First-principles data

compound	symmetry	expt.	theory	calculated least direct gap [eV]	calculated band gap with spin-orbit coupling [eV]	calculated least direct gap with spin-orbit coupling [eV]
orthorhombic K₂Hg₃Ge₂S₈	Aea2	band gap = 2.64 eV (powder, 298 K, diffuse reflectance)	HSE	2.99	2.32	2.96
trigonal KHgInF₆	P-31c	-	HSE	4.96	4.81	4.81